crystal, symmetry, system, method, remark, result, expt.
trigonal Hf3N6TiZr2, "P-3m1, no. 164", "C substitutional on N (C_N) (site 2 of 3), 1 in every 24 substituted", DFT-PBEsol, -, substitution energy 1.65 eV, -
monoclinic NaPb2RbSb2, "Cm, no. 8", -, DFT-r2SCAN, -, bulk modulus 21 GPa, -
orthorhombic Fr2Se2Zn, "Ibam, no. 72", "neutral Se vacancy (V_Se), calculated in a cell of 30 atoms", MS1, -, calculated widest gap near the Fermi level 1.521 eV; calculated gap between filled and empty levels 1.521 eV, -
In4Ta3NbO16, C2, -, MN12-SX, -, calculated band gap 4.23 eV, -
trigonal AgCl6KOs, "P312, no. 149", "Se substitutional on Cl (Se_Cl), 1 in every 18 substituted", DFT-r2SCAN, -, calculated widest gap near the Fermi level 1.231 eV; calculated gap between filled and empty levels 0.255 eV, -
monoclinic O3V2, "C2/m, no. 12", "(1 0 0) surface, film 9.9 angstroms in thickness", TASK, -, work function 4.62 eV, O3V2 (R-3c): work function = 4.9 eV (average for clean surface)
trigonal Ca2I6Pb, "P-31m, no. 162", -, MACE-MPA-0+D3(BJ) (machine-learned potential), -, volume 41.2 Å³ per atom, -
3R-Se2Ta, -, "In substitutional on Ta (In_Ta), 25% In-doped", rVV10, -, density of states within about 0.4 eV of the Fermi level 0.305 states/eV per atom, -
tetragonal IrRhW2, "P4/mmm, no. 123", "(1 1 0) surface, film 7.7 angstroms in thickness", DFT-PBEsol, -, surface energy 3.64 J/m², -
tetragonal Ba2CaO4Sr, "P4/mmm, no. 123", -, DFT-HSE06, doubtful, hole mass (harmonic mean over directions) 0.829 m_e, -
orthorhombic SeZn, "Pmmn, no. 59", "(1 0 0) surface, film 6.0 angstroms in thickness", DFT-PBEsol, -, electron affinity 3.96 eV, "SeZn (cubic, F-43m): electron affinity = 4.09 eV"
tetradymite-type Sb2SeTe2, -, -, TPSSh, -, calculated widest gap near the Fermi level 0.292 eV; calculated gap between filled and empty levels 0.292 eV, "band gap = 0.34 eV (296 K, optical transmission)"